Calculated properties

crystal & space group & theory & remark & highest-frequency Γ mode without LO–TO splitting [1/cm] & experimental value \\
\hline
Ca4Al2Si2O11 & C2 & r²SCAN & without LO-TO splitting & 1083 & - \\
Cs2P2S6 & Immm & r²SCAN+rVV10 & without LO-TO splitting & 663 & - \\
Tm2O3 & Ia-3 & r²SCAN & without LO-TO splitting & 615 & highest zone-centre phonon 604 cm⁻¹ (powder, Raman) \\
ThCu2P2 & P-3m1 & r²SCAN & without LO-TO splitting & 336 & - \\
BaYAgF6 & P-31c & r²SCAN & without LO-TO splitting & 461 & - \\
Sr2Cu2ZnO2S2 & I4/mmm & r²SCAN & without LO-TO splitting & 548 & - \\
Y3In3ZrTe8 & R-3m & r²SCAN+rVV10 & without LO-TO splitting & 193 & - \\
CsHS2O6F2 & C2/c & r²SCAN & has imaginary modes; without LO-TO splitting & 1501 & - \\
CdGaAsS & R3m & r²SCAN & without LO-TO splitting & 312 & - \\
In7IrVO8 & F-43m & r²SCAN+U & without LO-TO splitting & 708 & - \\
YPt2Si2 & P4/nmm & r²SCAN & without LO-TO splitting & 393 & - \\
Tm2Ru2O7 & Fd-3m & r²SCAN & without LO-TO splitting & 719 & - \\
MgCdSe2 & Pc & r²SCAN+rVV10 & without LO-TO splitting & 318 & - \\
GaVO3 & P21/m & r²SCAN+U & without LO-TO splitting & 739 & - \\
AgRhF4 & P21/c & r²SCAN & without LO-TO splitting & 541 & - \\
Ba4Sb2O9 & P63/m & r²SCAN & without LO-TO splitting & 728 & - \\